DFT-PBEsol run on Sc6FePb2 (P-62m) finished: net magnetization = 0.00 μ_B/atom
DFT-r2SCAN run on Ni2AlSi (#194) finished: E_f = -0.58 eV per atom
DFT-r2SCAN run on Mg4Mn3Ni6Sb7 (#146) finished: net magnetization = 0.60 μ_B/atom
DFT-r2SCAN run on Li6OsO6 (#148) finished: average volume per atom = 9.3 Å^3/atom
DFT-r2SCAN run on copper chromium diselenide (#156) finished: average volume per atom = 19.1 Å^3/atom [expt.: CuCrSe2 (R3m): volume = 18.89 Å³/atom (diffraction)]
r²SCAN+rVV10 run on Th2OCl (#129) finished: maximum local magnetic moment = 0.17 μ_B, saturation magnetization = 0.00 T, magnitude of the spin polarisation of the Fermi-level density of states = 0.0 %, lowest energy among non-FM spin configurations, referenced to FM = -22.5 meV per magnetic atom
DFT-r2SCAN run on (NH4)2CsCr(O2)4 (#121) finished: E_f = -0.72 eV per atom
DFT-r2SCAN run on copper dichloride (#122) finished: net magnetization = 0.00 μ_B/atom
r²SCAN+U run on CuVF8 (C2/m) finished: calculated minimum direct energy gap = 2.01 eV
DFT-r2SCAN run on α-NbPt3 finished: E_f = -0.72 eV per atom
DFT-HSE06 run on skutterudite ThOs4As12 finished: calculated band gap = 0.72 eV
r²SCAN+rVV10 run on KAuI3 (#14) finished: E_f = -0.71 eV per atom
DFT-r2SCAN run on TcO(SeO4)·H2O (#5) finished: density = 3.71 g/cm3, energy above the lowest-energy combination of other phases = 106 meV/atom, crystal binding energy relative to isolated atoms = 4.06 eV per atom
DFT-r2SCAN run on β-divanadium pentoxide finished: calculated band gap = 1.83 eV [expt.: V2O5 (Pmmn): optical gap = 2.31 eV (powder, diffuse reflectance)]
r²SCAN+U run on MnTcO3 (#62) finished: calculated band gap = 0.88 eV
DFT-r2SCAN run on Li3Co4MnO8 (#2) finished: density = 5.21 g/cm3, energy above the lowest-energy combination of other phases = 68 meV/atom, crystal binding energy relative to isolated atoms = 4.76 eV per atom
r²SCAN+U run on Ba2CrF6 (#47) finished: net magnetization = 0.00 μ_B/atom
DD-r²SCANH with spin-orbit coupling run on BaLa2S4 (#122) finished: energy by which the lowest direct gap exceeds the band gap with the DD-r2SCANH functional = 0.00 eV
DFT-r2SCAN run on LaYAu2Ge2 (P-6m2) finished: elastic shear modulus = 42 GPa, elastic modulus = 109 GPa
DFT-r2SCAN run on dimagnesium nickel tetrahydride (#44) finished: average volume per atom = 9.3 Å^3/atom [expt.: Mg2NiH4 (C2/m): volume = 9.81 Å³/atom (diffraction)]
r²SCAN+U run on Li2Ni2TeO6 (#5) finished: maximum local magnetic moment = 1.68 μ_B, saturation magnetization = 0.00 T, lowest energy among non-FM spin configurations, referenced to FM = -3.3 meV per magnetic atom
AFQMC on cohesion (against r²SCAN) run on CsAgH2 (#227) finished: auxiliary-field quantum Monte Carlo correction to the cohesive energy = -0.02 eV per atom
r²SCAN+rVV10 run on SnClF3 (P4/nmm) finished: net magnetization = 0.00 μ_B/atom
r²SCAN+U run on chromous orthosilicate (#70), no spin finished: average volume per atom = 10.5 Å^3/atom [expt.: Cr2SiO4 (Fddd): volume = 10.89 Å³/atom (diffraction)]